DFT results

We ran DFT-LDA on hexagonal sodium antimonide in P63/mmc (on the lattice of Na3As) and found that its shear modulus (Hill average) is 20.39 GPa, its Young's modulus (Hill average) is 52.83 GPa, its elastic constant C11 is 84.81 GPa, its elastic constant C12 is 35.41 GPa and its elastic constant C13 is 15.07 GPa. We ran PBEsol+D3 on trigonal MgCd3S2Se2 in P3m1 and found that its volume is 25 Å³ per atom. We ran HSE06@PBE on trigonal CdHgZn6S8 in P3m1 (+2.25% shear strain between [11-20] and [1-100]) and found that its theoretical smallest direct gap is 1.799 eV. When orthorhombic Y3TaO7 in Cmcm (-2% biaxial strain in the (001) plane) is calculated with GGA-PBE, the longest distance from Y to its first shell of neighbours is 2.559 Å and the strain normal to the (001) plane is 1.473 %. We ran GGA-PBEsol on shandite-type Ni3Sn2S2 and found that its density is 7.172 g/cm³, its mean distance to the nearest neighbour is 2.315 Å, its lattice constant a is 5.420 Å, its lattice constant c is 13.04 Å and its mean distance from the Sn site to its first shell of neighbours is 2.717 Å. In experiments on Ni3Sn2S2 (R-3m), the density is 6.97 g/cm³ (rhombohedral, calculated from X-ray cell) and a = 5.464, c = 13.196 Å (diffraction). When an ultrathin sheet of In6Se5S (+1% uniaxial strain along a shortest lattice vector) is calculated with PBE+D3(BJ) (remark: doubtful), the electron affinity is 4.3 eV. We ran MACE-MPA-0 (machine-learned potential) on monoclinic Ag3Cu3AlSn in Pm and found that its lowest optical phonon at the zone centre (negative if imaginary) is 68.68 cm⁻¹. We ran GGA-PBEsol on cubic Cr3Ge in Pm-3m and found that its formation energy is 0.1 eV per atom. When AgPb3 in Pm-3m is calculated with GGA-PBE, the Poisson's ratio (Hill average) is 0.398, the longitudinal speed of sound in a polycrystal is 2.328 km/s, the transverse speed of sound in a polycrystal is 0.960 km/s and the elastic Debye temperature is 106.0 K. When tetragonal La2YTi3O9 in P4/mmm (on the lattice of La2YAl3O9) is calculated with r2SCAN meta-GGA, the mean distance to the nearest neighbour is 2.023 Å and the mean distance from the Ti site to its 6 nearest neighbours is 1.877 Å. We ran PET-OMat-S (machine-learned potential) on trigonal Na2LiClBr2 in P3m1 and found that its volume is 24 Å³ per atom. When tetragonal Cu2PbGeSe4 in I-4 (-1.5% biaxial strain in the (001) plane) is calculated with GGA-PBE, the strain normal to the (001) plane is 2.038 %.